Calculations on Co in Fm-3m with DFT-r2SCAN yield a density of states within about 0.2 eV of the Fermi level of 0.649 states/eV per atom, a mean Fermi velocity of 5.538 10⁵ m/s, a spin polarisation near the Fermi level of -61.74 % and a largest spin moment on one atom of 2.015 μB. Experimentally, Co (cubic close-packed (fcc), nanocrystalline, Fm-3m) has an ordered moment of 1.8 μB (film, 21.6 nm, for Co, 300 K, SQUID magnetometry).
With DFT-PBE, we obtain for LaVO2S in P4/mmm (remark: not the ground state) a density of states within about 0.2 eV of the Fermi level of 0.553 states/eV per atom and a spin polarisation near the Fermi level of 45.91 %.